Calculated properties

Calculations on the (11-20) surface of La2CoAlO6 in R-3 (8.0 Å film) with GGA-PBEsol yield a calculated energy band gap of 0.32 eV.

With HISS, we obtain for tetragonal intermetallic Hf4Fe(100) surface in I4/m (7.7-Å-thick slab) (remark: doubtful: it includes the strain energy of another functional's geometry) a surface energy of 2.26 J m-2.

Calculations on a (110) film of intermetallic MgPdAuZn (around 13 angstroms thick, outermost gold swapped out for copper) with GGA-PBEsol yield a mean nearest-neighbor separation of 2.623 Å, a z_max − z_min of the atomic positions of 11.34 Å and a distance from a substituted site to the nearest host atom in the film of 2.541 Å.

Calculations on tetragonal intermetallic Sc5RhGa4(110) surface in P4/mmm (4.7-Å-thick slab) with HSE yield an E_vac − EF of 3.71 eV.

Calculations on monoclinic intermetallic HfNb6Mo2(100) surface in C2/m (9.8-Å-thick slab) with r²SCAN yield a DOS within ~0.2 eV of EF of 1.101 states/eV per atom.

With r²SCAN, we obtain for Zr8N8Te3Se in Imm2 a DOS within ~0.4 eV of EF of 0.071 states/eV per atom and an enthalpy of mixing ΔH_mix from the P63/mmc end members Zr2N2Se and Zr2N2Te of 8.430 meV atom⁻¹.

With GGA-PBEsol, we obtain for the (010) surface of monoclinic Au6Ag5Ge (gold silver germanide) in C2/m (8.6-Å-thick slab) a surface energy of 1.14 J m-2.

Calculations on CsRb2IrO4 in I-4m2 with HISS (remark: doubtful) yield a calculated largest energy gap near the Fermi level of 2.358 eV.

Calculations on monoclinic intermetallic Ti4Mo3 in Cm with r²SCAN yield a mean atomic volume of 16.2 Å³ per atom.

With PBEsol+DMFT, we obtain for In substituting for Mn in tetragonal K2MnCl4Br2 in I4/mmm (1 out of 4) a largest long-lived d-shell local moment in the paramagnetic state of 3.297 μB and an instantaneous d-shell moment (maximum over sites) of 3.510 μB.

With GGA-PBEsol, we obtain for PdNi2RhO6 in R3 (remark: doubtful: the cell isn't fully relaxed) a calculated energy band gap of 0.00 eV.

With HSE, we obtain for F substituting for O (next to 2 Ir and 1 Ru) in orthorhombic RuIrO4 (ruthenium iridium oxide) in Cmmm (1 out of 16) a DOS within ~0.4 eV of EF of 0.273 states/eV per atom.

Calculations on hexagonal intermetallic ZrW2 in P63/mmc with GGA-PBEsol yield a mean atomic volume of 18.2 Å³ per atom. In experiments on ZrW2 (Fd-3m), the volume is 18.40 Å³/atom (diffraction).

With rigid-ion Morse (force field), we obtain for trigonal SrZnO2 (strontium zinc oxide) in P3121 a GH of 25.77 GPa, an isotropic Young's modulus in the Voigt–Reuss–Hill (VRH) scheme of 70.32 GPa, an elastic modulus C11 of 131.7 GPa, an elastic modulus C12 of 82.36 GPa, an elastic modulus C13 of 64.42 GPa and an elastic modulus C33 of 104.5 GPa.

With GGA-PBEsol, we obtain for tetragonal intermetallic Mn2Fe5Co in I4mm a mean atomic volume of 10.8 Å³ per atom.

With HSE12s, we obtain for the neutral Ta vacancy (site 2 of 3) in rhombohedral VTa3NbC5 (vanadium tantalum niobium carbide) in R3m (40-atom simulation cell) a DOS within ~0.4 eV of EF of 0.259 states/eV per atom.

Calculations on tetragonal intermetallic MgAuZn2(100) surface in I-4m2 (12.2-Å-thick slab) with GGA-PBEsol yield a surface energy of 1.05 J m-2.

Calculations on monoclinic intermetallic Pt5Al(100) surface in C2/m (11.5-Å-thick slab) with GGA-PBEsol yield an E_vac − EF of 5.44 eV.

Calculations on cubic Ga4PSb3 in P-43m with r²SCAN yield a D_calc of 5.288 g/cm^3, a mean nearest-neighbor separation of 2.512 Å, a length of lattice vector a of 5.963 Å and an average distance between Sb and its 4 nearest neighbours of 2.633 Å.

With r²SCAN+SOC, we obtain for I substituting for Cl (site 2 of 4) in monoclinic Sc5CCl8 in C2/m (1 out of 16) a DOS within ~0.4 eV of EF of 0.344 states/eV per atom.

Calculations on orthorhombic Cd4Zn3S7 (cadmium zinc sulfide) in Imm2 with PET-MAD-S 1.6 (machine-learned potential) yield a bulk modulus K of 66 GPa.

With PET-OMat-S+D3(BJ) (machine-learned potential), we obtain for γ′-GaSe in R-3m a bulk modulus K of 31 GPa. Measurements on GaSe (P-6m2) find a bulk modulus of 28.6 GPa (the Reuss average, which is a lower bound, from measured elastic constants).

With HSEsol, we obtain for orthorhombic GeAs2 in Pbam a calculated energy band gap of 1.15 eV. In the lab, it shows a band gap of 1.06 eV.

Calculations on tetragonal InGa2Al2P5 (indium gallium aluminum phosphide) in I-4m2 with GFN1-xTB (tight binding) yield an elastic modulus C44 of 46.06 GPa, a Hill-averaged Poisson ratio of 0.286 and an empirically predicted hardness HV of 5.381 GPa.